DFT results

tetragonal Ta2RuCo in P4/mmm, no. 123; GGA-PBE (remark: not the ground state); calculated bandgap energy: 0.00 eV
cubic SrTiO3 in Pm-3m, no. 221; PBE0; calculated Eg (direct): 4.427 eV [experiment: smallest direct gap = 3.77 eV (cubic perovskite, single crystal, 300 K, spectroscopic ellipsometry)]
tetragonal BaMnAu2 in P4/mmm, no. 123, +0.5% equibiaxial strain in (110); GGA-PBE; near-Fermi-level density of states (DOS, window half-width ≈ 0.2 eV): 0.648 states/eV per atom; avg. Fermi velocity vF: 4.958 10⁵ m/s; electron spin polarization in an energy window around EF: -42.41 %; maximum local spin moment: 4.199 μB
rock salt ZnO in Fm-3m, no. 225; PBE+D2 (remark: doubtful: it includes the strain energy of another functional's geometry); energy relative to wurtzite: 144.5 meV atom⁻¹
PbGe4Se3Te2 in R3m, +1.2% biaxial strain in the (0001) plane; r²SCAN; mean atomic volume: 26.8 Å³/atom
trigonal GaAl2Sb3 in P3m1, no. 156; PET-OMat-S (machine-learned potential); mean atomic volume: 30.2 Å³/atom
cubic MgCr4O8 in F-43m, no. 216, ferromagnetic configuration; LAK; near-Fermi-level density of states (DOS, window half-width ≈ 0.4 eV): 0.464 states/eV per atom; electron spin polarization in an energy window around EF: 100 %; maximum local spin moment: 2.810 μB
Ta3Ge4Si2 in C222; LAK; near-Fermi-level density of states (DOS, window half-width ≈ 0.2 eV): 0.335 states/eV per atom
monoclinic ordered PtNiSi0.5Ge1.5 in Pm, no. 6; PET-OMat-S (machine-learned potential) (remark: without LO-TO splitting); maximum zone-center phonon frequency (no LO-TO splitting): 366 cm^-1
orthorhombic ordered Si0.5Ge0.5 in Ama2, no. 40, shear strain of +1.5% between the [001] and [010] directions; DFT-LDA; strain energy: 1.074 meV atom⁻¹; τ_shear: 1.113 GPa
TaS2, 2D slab, ε_biax = -1.6% in plane; GGA-PBEsol (remark: without LO-TO splitting); maximum zone-center phonon frequency (no LO-TO splitting): 398 cm^-1
trigonal ordered In0.25Ga0.75Se0.75S0.25 in P3m1, no. 156, +1.2% equibiaxial strain in (0001); PBE+D3(BJ); calculated bandgap energy: 0.55 eV
V4AlSe8 in F-43m; WC (remark: doubtful: it includes the strain energy of another functional's geometry); formation energy: -0.79 eV/atom
orthorhombic Ga3P2As in Imm2, no. 44, -1.2% uniaxial deformation along [001]; HSE06@PBE; calculated Eg (direct): 1.871 eV
tetragonal ZnSnSb2 in I-42d, no. 122, +2.4% equibiaxial strain in (001); r²SCAN; strain energy: 7.761 meV atom⁻¹; mean biaxial stress (tension positive): 1.593 GPa
β-tin Si, (001) in-plane biaxial strain of +2%, no out-of-plane cell relaxation; GFN1-xTB (tight binding) (remark: without LO-TO splitting); maximum zone-center phonon frequency (no LO-TO splitting): 255 cm^-1 [experiment: unstrained Si (diamond cubic, Fd-3m): highest zone-centre phonon = 520 cm⁻¹ (single crystal, micro-Raman)]
tetragonal Ca2ScMnBi4 in P-4m2, no. 115; RPBE; magnetic moment: 0.50 μB/atom
hexagonal Ag2In in P63/mmc, no. 194; GGA-PBEsol; near-Fermi-level density of states (DOS, window half-width ≈ 0.2 eV): 0.229 states/eV per atom
TaPO5 in C2/c, -2.4% biaxial strain in the (100) plane; CHGNet 0.3.0 (machine-learned potential); mean atomic volume: 13.0 Å³/atom [experiment: unstrained TaPO5 (P21/c): volume = 14.08 Å³/atom (diffraction)]
ZrNbMo2N4 in P2/m; PET-OMat-S (machine-learned potential); formation energy: -0.79 eV/atom
orthorhombic ordered Mo0.75W0.25Te2 in Imm2, no. 44, +2% equibiaxial strain in (010); SCAN; calculated Eg (direct): 0.880 eV
monoclinic ordered CdS0.5Se0.25Te0.25 in Pm, no. 6, 1 GPa; HSE06@PBE; calculated Eg (direct): 1.094 eV
orthorhombic HfSiO4 in Cmmm, no. 65, 6 GPa; r²SCAN; electron band mass: 0.58 m0
rutile TiO2, +3.6% equibiaxial strain in (001); GGA-PBEsol; strain energy: 27.26 meV atom⁻¹; mean biaxial stress (tension positive): 11.32 GPa
3C-SiC in F-43m, no. 216; non-SCC DFTB (tight binding); ΔE (vs. R3m phase): -5.69 meV atom⁻¹
orthorhombic tridymite (SiO2) in C2221, no. 20, -0.5% uniaxial deformation along [100]; BKS (force field); mean atomic volume: 14.7 Å³/atom [experiment: unstrained SiO2 (C2221): volume = 15.08 Å³/atom (diffraction)]
rhombohedral In2PI in R3m, no. 160; rev-vdW-DF2 (remark: doubtful); electron band mass: 0.41 m0
cubic Mn3ZnN in Pm-3m, no. 221; r²SCAN; near-Fermi-level density of states (DOS, window half-width ≈ 0.2 eV): 0.349 states/eV per atom; electron spin polarization in an energy window around EF: -56.18 %; maximum local spin moment: 3.478 μB [experiment: ordered moment = 0.617 μB (cubic, for Mn, 4.2 K, Mn I site)]
orthorhombic Cd3SSeTe in Imm2, no. 44, -1% equibiaxial strain in (001); HSE06@PBE; calculated bandgap energy: 1.12 eV
tetragonal BaPbSn2O6 in P4/mmm, no. 123; WC; mean atomic volume: 14.1 Å³/atom
monoclinic GeSi2N4 in Pm, no. 6, +1.6% uniaxial deformation along [001]; SevenNet-0+D3(BJ) (machine-learned potential); strain energy: 2.193 meV atom⁻¹; uniaxial tensile stress (negative in compression): 4.007 GPa
Pt3CoGeSi3 in Pm; MACE-MPA-0 (machine-learned potential); Voigt–Reuss–Hill shear modulus: 70.36 GPa; polycrystalline Young's modulus (Hill): 187.3 GPa